Computed values

Calculations on Na2(NO2)(NO3) (No. 1) with DFT-PBEsol yield an atomic volume of 13.8 Å^3/atom.
With DFT-HSE06, we obtain for LiScTiO4 (No. 74) a computed band gap of 4.16 eV.
With DFT-HSE06, we obtain for RbCuO (No. 63) a computed band gap of 2.25 eV.
With r²SCAN+U, we obtain for orthoferrite TbFeO3 an atomic volume of 11.3 Å^3/atom. Experiment gives it a volume of 11.39 Å³/atom (diffraction).
With DFT-r2SCAN, we obtain for YbPdCu4 (No. 216) an atomic volume of 14.2 Å^3/atom.
With DFT-PBEsol, we obtain for BaAlBO4 (R3) an atomic volume of 13.3 Å^3/atom.
Calculations on Rb3Ag3Sb2 (No. 166) with DFT-r2SCAN yield a ρ_calc of 5.02 g/cc, an energy above the lowest-energy combination of other phases of -30 meV per atom and a cohesive energy of the solid of 2.41 eV per atom.
With constrained RPA (on r²SCAN's bands without spin), we obtain for LiNiBr3 (R3c) (bands: r2scan) a U_cRPA (frontier d bands) of 2.4 eV, a constrained-RPA Hund's rule coupling in the frontier d manifold of 0.39 eV, a U/W for the frontier d manifold in the constrained random-phase approximation of 1.72 and a ratio of the intersite electron-transfer energy cost to the hopping-induced orbital broadening of 1.83.